Computed values

Measurements on MgGeO3 (Pbca) find an optical gap of 5.68 eV (polycrystal, 295 K, diffuse reflectance).
Q: What does GW (G₀W₀@PBEsol) give for MgGeO3 in P4mm?
A: The calculated smallest direct gap is 4.377 eV.

Q: What does PBEsol give for GaVC2 in P3m1 (+3.6% biaxial strain in the (0001) plane, other dimensions held)?
A: The density of states within about 0.2 eV of the Fermi level is 0.314 states/eV per atom, the energy relative to the unstrained cell is 40.28 meV/atom and the mean in-plane stress, positive in tension is 14.64 GPa.

Q: What does PBE give for ordered Mg0.5Cd0.5S0.5Se0.5 in P3m1 (+1.2% biaxial strain in the (10-10) plane)?
A: The lattice constant c is 6.950 Å, the density is 3.857 g/cm³, the mean distance to the nearest neighbour is 2.561 Å, the shortest distance from Cd to its first shell of neighbours is 2.584 Å, the longest distance from Cd to its first shell of neighbours is 2.650 Å and the strain normal to the (10-10) plane is -1.202 %.

Q: What does PBE+D3(BJ) give for WS2 in P63/mmc?
A: The elastic constant C33 is 67.63 GPa, the elastic constant C44 is 21.87 GPa and the Poisson's ratio (Hill average) is 0.200.

Task: estimate the PBEsol result for AlNiCu in P3m1.
Answer: density 6.846 g/cm³, mean distance to the nearest neighbour 2.458 Å, lattice constant a 2.649 Å, lattice constant c 5.956 Å and mean distance from the Al site to its 12 nearest neighbours 2.576 Å

Task: estimate the PET-OMAD-S (machine-learned potential) result for Na3NbO8 in I-42m (-1% biaxial strain in the (001) plane).
Answer: volume 12 Å³/atom

Measurements on BaZr0.5Sn0.5O3 (alloy, Pm-3m) find a band gap of 4.2 eV (UV-vis diffuse reflectance at room temperature).
Q: What does HSE06@PBE give for Ba2ZrSnO6 in Fm-3m?
A: The calculated smallest direct gap is 6.119 eV.

Q: What does r²SCAN+rVV10 give for LiTiO3 in P4mm?
A: The density of states within about 0.2 eV of the Fermi level is 0.478 states/eV per atom.

Q: What does PBEsol give for CuAlSSe in Cc?
A: The calculated smallest direct gap is 1.296 eV.

Task: estimate the r2SCAN result for WMoO6 in Imma (-1.5% biaxial strain in the (001) plane).
Answer: longest distance from W to its first shell of neighbours 1.883 Å and strain normal to the (001) plane 1.996 %

Task: estimate the PBEsol result for ScAuGa in P63mc (+1.6% biaxial strain in the (0001) plane).
Answer: calculated band gap 0.0 eV

Measurements on unstrained BaTiO3 (tetragonal, P4mm) find a band gap of 3.3 eV.
Q: What does LAK give for tetragonal BaTiO3 (-1.5% biaxial strain in the (100) plane)?
A: The calculated band gap is 2.3 eV.

Q: What does PBEsol give for Ti3Ni3Al2 in Pm (-1% uniaxial strain along [001])?
A: The lattice constant a is 5.073 Å, the lattice constant b is 4.182 Å, the lattice constant c is 5.248 Å, the density is 5.866 g/cm³, the mean distance to the nearest neighbour is 2.504 Å and the shortest distance from Ti to its first shell of neighbours is 2.493 Å.

Task: estimate the PBEsol result for Ga4Al3As6Sb in I-4m2.
Answer: mean electron effective mass 0.06 m_e

Q: What does PBE give for HfZrTiO6 in P3m1?
A: The calculated band gap is 1.9 eV.

Task: estimate the PBE result for Mo2RuCu in P4mm (on the lattice of Ti2RuCu).
Answer: density of states within about 0.2 eV of the Fermi level 1.043 states/eV per atom and mean Fermi velocity 2.516 10⁵ m/s